DFT results

Mn6NbV in Pm-3, #200 (spin polarization neglected) was studied in r2SCAN meta-GGA, where its heat of formation equals 0.44 eV atom⁻¹.

Al5Cr3O12 in P321 was studied in r2SCAN+U, where its heat of formation equals -2.97 eV atom⁻¹.

Within r2SCAN meta-GGA, GeMnO4 in P2/c, #13 is found to have a heat of formation of -1.88 eV atom⁻¹.

Within r2SCAN+U, Nb6O11Ti2 in C2/m, #12 is found to have a heat of formation of -2.73 eV atom⁻¹.

Li3Nd3Sb4 in I-43d, #220 was studied in r2SCAN+rVV10, where its heat of formation equals -0.95 eV atom⁻¹.

Within r2SCAN meta-GGA, ZnCr4N3 in Cmcm is found to have a heat of formation of -0.62 eV atom⁻¹.

CuNaTe in F-43m, #216 was studied in r2SCAN+rVV10, where its heat of formation equals -0.51 eV atom⁻¹.

Within r2SCAN+D4, Nb2Se8TeV in P21/m, #11 is found to have a heat of formation of -0.69 eV atom⁻¹.

Within r2SCAN+rVV10, AgCu2Se2 in P-4m2, #115 is found to have a heat of formation of -0.10 eV atom⁻¹.

Within r2SCAN+rVV10, InNi2Sb3 in P21, #4 is found to have a heat of formation of -0.09 eV atom⁻¹.

Within r2SCAN meta-GGA, IrOs3U2 in P63/mmc, #194 is found to have a heat of formation of -0.27 eV atom⁻¹.

Within r2SCAN+U+rVV10, MoO4Sn in P213, #198 (spin polarization neglected) is found to have a heat of formation of -1.78 eV atom⁻¹.

C2LaSc in C2/m, #12 was studied in r2SCAN+rVV10, where its heat of formation equals -0.44 eV atom⁻¹.

Hf4PtSi5 in C2/m, #12 was studied in r2SCAN meta-GGA, where its heat of formation equals -0.81 eV atom⁻¹.

Within r2SCAN+rVV10, Si2CO6 in I4/m is found to have a heat of formation of -2.47 eV atom⁻¹.

Within r2SCAN meta-GGA, In3O6W in Amm2, #38 is found to have a heat of formation of -1.84 eV atom⁻¹.

Al2WO6 in P42/mnm (no spin) was studied in r2SCAN+rVV10, where its heat of formation equals -2.91 eV atom⁻¹.

Within r2SCAN meta-GGA, Be2C2W in P63/mmc, #194 is found to have a heat of formation of -0.23 eV atom⁻¹.

FeInO3 in R3m was studied in r2SCAN meta-GGA, where its heat of formation equals -1.75 eV atom⁻¹.

ZrRuO4 in I41md was studied in r2SCAN meta-GGA, where its heat of formation equals -2.35 eV atom⁻¹.

Co2Sb2Se5 in Pmn21, #31 was studied in r2SCAN+rVV10, where its heat of formation equals -0.23 eV atom⁻¹.

Within r2SCAN+rVV10, PSe3Y in P63/m, #176 is found to have a heat of formation of -1.02 eV atom⁻¹.

In2O3W in Cmcm, #63 was studied in r2SCAN meta-GGA, where its heat of formation equals -1.48 eV atom⁻¹.

Br4KTl in Pnna, #52 was studied in r2SCAN+rVV10, where its heat of formation equals -1.07 eV atom⁻¹.

Within r2SCAN+rVV10, S5Ta2 in P21/m, #11 is found to have a heat of formation of -1.04 eV atom⁻¹.

Within r2SCAN+rVV10, GeB2Se5 in Cmcm is found to have a heat of formation of -0.14 eV atom⁻¹.

NbNi2Ti in P-3m1, #164 was studied in r2SCAN meta-GGA, where its heat of formation equals -0.29 eV atom⁻¹.

C2CuNi2 in P-3m1, #164 was studied in r2SCAN meta-GGA, where its heat of formation equals 0.70 eV atom⁻¹.

CCu2ScW in P-1, #2 was studied in r2SCAN meta-GGA, where its heat of formation equals -0.26 eV atom⁻¹.

As measured, GeSe2 (P21/c) has a formation enthalpy of -102 kJ/mol (by combustion calorimetry in fluorine). Within r2SCAN+rVV10, high-temperature GeSe2 (spin polarization neglected) is found to have a heat of formation of -0.29 eV atom⁻¹.

Within r2SCAN+rVV10, Sb2S in R-3m is found to have a heat of formation of 0.33 eV atom⁻¹.

ordered ZnZr0.5Ti0.5Te3 in Pm, #6 (spin polarization neglected) was studied in r2SCAN+rVV10, where its heat of formation equals -0.72 eV atom⁻¹.